First-principles data

Crystal; Space group; Case; Functional; Remark; Result; expt.
Sc₂BGe₂; I4/mmm, #139; -; PET-OMAD-S (machine-learned potential); -; softest optical mode frequency at q = 0 (negative if unstable) -94.44 cm-1; -
cubic indium phosphide; F4̄3m, #216; (001) in-plane biaxial strain of +1.5%, no out-of-plane cell relaxation; GW (G0W0@LDA); -; theoretical direct gap Eg,dir 1.012 eV; unstrained InP (cubic (-43m), F-43m): band gap 1.35 eV
ordered AgBr₀.₅Cl₀.₅; P4/mmm, #123; -; PBEsol; -; compression modulus 55 GPa; -
trichromium silicide; Pm3̄n, #223; -; r2SCAN; -; density of electronic states g(E) within roughly 0.2 eV on either side of the Fermi level 0.650 states/eV per atom; -
fluorite-type cobalt disilicide; -; -0.75% [001] uniaxial strain; PBEsol; -; "mass density 5.110 g cm⁻³; average nearest-neighbor distance 2.299 angstrom; shortest Si nearest-neighbour distance 2.299 angstrom; longest Si–neighbour distance in the first coordination sphere 2.299 angstrom; average transverse strain 0.283 %"; unstrained CoSi2 (cubic, Fm-3m): density 4.95 g/cm³
ordered LiI₀.₈₇₅Cl₀.₁₂₅; Fm3̄m, #225; -; r2SCAN; -; mh* (harmonic average over directions) 0.707 m0; -
zinc-blende ZnS; -; biaxial ε∥ = +2%, (001) plane; HSE06; -; theoretical band gap 3.3 eV; unstrained ZnS (zincblende, F-43m): band gap 3.66 eV (300 K)
TiNb2Ru3; P4/mmm; -; WC+SOC; -; density of electronic states g(E) within roughly 0.2 eV on either side of the Fermi level 0.971 states/eV per atom; -
ZrTiNi₂Sn₂; P4̄m2, #115; -; PBEsol; -; compression modulus 135 GPa; -
Ge₅C₃; P4̄3m, #215; -; LDA; doubtful: it includes the strain energy of another functional's geometry; mixing enthalpy (reference states: Ge and C, both in space group Fd3̄m) 636.6 meV atom⁻¹; -
LiF; Fm-3m; -; PBEsol; -; "aggregate compressional wave velocity VP 7.297 km/s; transverse elastic wave velocity in the polycrystal 4.422 km/s; Debye temperature derived from elastic moduli 726.3 K"; longitudinal speed of sound 7.16 km/s, transverse speed of sound 4.31 km/s, Debye temperature 740 K (value at 0 K)
SrRh₂P₂; I4/mmm, #139; -; LDA; -; density of electronic states g(E) within roughly 0.2 eV on either side of the Fermi level 0.569 states/eV per atom; -
Sr2ZnN2; I4/mmm; +1.5% biaxial strain in the (001) plane; TASK; -; theoretical band gap 1.8 eV; -
TiAl2; P-3m1; -; PBEsol; -; "mass density 3.460 g cm⁻³; average nearest-neighbor distance 2.814 angstrom; a-axis lattice constant 2.860 angstrom; c-axis length 6.898 angstrom; mean Ti-site bond distance (CN = 6) 2.814 angstrom"; TiAl2 (I41/amd): density 3.512 g/cm³ (X-ray density)
Ga₃P₂As; I4̄m2, #119; -; PBEsol; -; "C13 56.04 GPa; C33 125.1 GPa; C44 62.51 GPa; ν (Hill average) 0.241; Vickers hardness (empirical model) 7.488 GPa; aggregate compressional wave velocity VP 5.636 km/s"; -
Sn₃WO₈; Immm, #71; -; RPBE; -; density of electronic states g(E) within roughly 0.4 eV on either side of the Fermi level 0.222 states/eV per atom; -
NbMoN₂; P6₃/mmc, #194; -; PBEsol; -; softest optical mode frequency at q = 0 (negative if unstable) 142.0 cm-1; -
sodium indate; R3̄m, #166; -2.25% axial strain along [0001] at fixed cross-section; SevenNet-0 (machine-learned potential); -; "strain energy 3.050 meV atom⁻¹; tension-positive uniaxial stress -3.401 GPa"; -
cubic strontium chloride; -; -; revPBE+D3; -; compression modulus 36 GPa; bulk modulus 34.3 GPa (195 K, from ultrasonic pulse-echo elastic constants)
LuRu₂Si₂; I4/mmm, #139; -; LDA; -; density of electronic states g(E) within roughly 0.2 eV on either side of the Fermi level 0.503 states/eV per atom; -
GaBP₂; R3m, #160; +3% [112̄0] uniaxial strain; PET-MAD-S 1.6 (machine-learned potential); -; "strain energy 7.627 meV atom⁻¹; tension-positive uniaxial stress 5.168 GPa"; -
wurtzite aluminum nitride; P6₃mc, #186; under 5 GPa pressure; PET-OMAD-S+D3(BJ) (machine-learned potential); -; atomic volume 10 Å³ per atom; AlN (P63mc) at ambient pressure: volume 10.43 Å³/atom (diffraction)
MoSTe; F-43m; -; PET-OMAD-S (machine-learned potential); -; compression modulus 63 GPa; -
D022-TiGa₃; -; biaxial ε∥ = +1%, (001) plane; PBEsol; -; "phonon contribution to the basal-plane electrical resistivity at 300 K 12.73 μΩ-cm; phonon-limited electrical resistivity ρc at 300 K 13.68 μΩ-cm; total EPC strength λ 0.225; mean free path of electrons at 300 K 11.58 nm"; -